Calculated properties

Compound & Space group & System & Theory & Result & observed \\
\hline
CoGa4Al intermetallic & #140 & neutral Ga monovacancy, 24-site supercell & r2SCAN+rVV10 & density of states within about 0.4 eV of the Fermi energy 0.363 states/eV per atom & - \\
ilmenite-type CaO3Sn & - & Ir at the Ca position, substituted fraction x = 1/8 & DFT-r2SCAN & calculated largest energy gap near the Fermi level 1.690 eV; calculated E_gap (HOMO-LUMO) 0.000 eV & undoped CaO3Sn (R-3): band gap 4.4 eV (powder, optical absorption) \\